Calculated properties

tetragonal OsSn₂ (I4/mcm, #140), uniaxial strain ∥ [100]: +3% by r²SCAN -> volume 20 Å³/atom
trigonal Pb₂CdCl₆ (P3̄1m, #162) by rev-vdW-DF2 -> energy of formation -1.2 eV/atom
tetragonal CaSbNO₂ (I4/mcm, #140) by r²SCAN -> volume 12 Å³/atom
cubic TiMn₂ (Fd3̄m, #227), two-up, two-down spin sequence by r²SCAN -> net moment 0.0 μB/atom
Na2TlPS4 (I-42m) by r²SCAN -> mean electron mass 1.33 m_e
monoclinic Cs₂U₂O₇ (C2/m, #12) by vdW-DF2 -> volume 21 Å³/atom
Ca2BiSbO6 (C2/m) by SevenNet-l3i5 (machine-learned potential) -> lowest optical phonon at the zone centre (negative if imaginary) 60.81 cm⁻¹
orthorhombic CaCoIn (Pnma, #62), external pressure of 1.5 GPa by MACE-MPA-0 (machine-learned potential) -> volume 21 Å³/atom
MoAl2 (P6422) by PBEsol -> lowest optical phonon at the zone centre (negative if imaginary) -119.0 cm⁻¹
tetragonal SrHg₂Ga₂ (P4/nmm, #129), (110) plane strained biaxially by -1% by PBEsol -> volume 23 Å³/atom
orthorhombic CuH₂OCl (Pmma, #51) by PBEsol -> energy of formation -0.7 eV/atom
orthorhombic Au₄AgSb (Cmmm, #65) by PBEsol -> density of states within about 0.2 eV of the Fermi level 0.298 states/eV per atom
monoclinic C₅H₈NO₃PS (P2₁/c, #14), external pressure of 4.5 GPa by MACE-MPA-0+D3(BJ) (machine-learned potential) (remark: doubtful: it relaxed to a cell whose proportions differ from the given one's by over 8%) -> volume 9 Å³/atom; vs measured: C5H8NO3PS (P21/c) at ambient pressure: volume = 10.40 Å³/atom (200 K, diffraction)
monoclinic Ag₂ZnSnSTe₃ (Cm, #8) by PET-MAD-S 1.6+D3(BJ) (machine-learned potential) -> lowest optical phonon at the zone centre (negative if imaginary) 36.53 cm⁻¹
Ba2HfOS3 (Immm), +1% biaxial strain in the (001) plane by GW (G0W0@r2SCAN) -> theoretical band gap 3.1 eV
tetragonal Cs₄TaNb₃N₈ (P4̄, #81) by r²SCAN -> hole mass (harmonic mean over directions) 0.643 m_e
Ir7Ag (Fm-3m) by PBEsol -> volume 14 Å³/atom
rhombohedral SnSe₂ (R3̄m, #166) by r2SCAN+rVV10 -> volume 27 Å³/atom; vs measured: SnSe2 (P-3m1): volume = 25.74 Å³/atom (diffraction)
orthorhombic AlPb₂NbO₆ (Amm2, #38), constrained to the ScPb₂NbO₆ lattice by HSE06 -> theoretical smallest direct gap 3.515 eV
Zr2Pt3 (I4/mmm) by SCAN+rVV10 (remark: doubtful: it includes the strain energy of another functional's geometry) -> energy of formation -1.3 eV/atom
tetragonal Cs₅AuO₂Te (P4/mmm, #123) by MVS -> mean electron mass 1.06 m_e
orthorhombic Zn₂PN₃ (Cmc2₁, #36) by DD-r2SCANH -> theoretical band gap 4.7 eV; vs measured: band gap = 4.2 eV (powder, N K-edge X-ray emission and absorption spectroscopy)
trigonal Li₂TeCl₆ (P3̄1c, #163) by rev-vdW-DF2 -> energy of formation -1.3 eV/atom
tetragonal SrPdMnGe₂ (I4̄m2, #119) by MACE-MPA-0 (machine-learned potential) -> volume 20 Å³/atom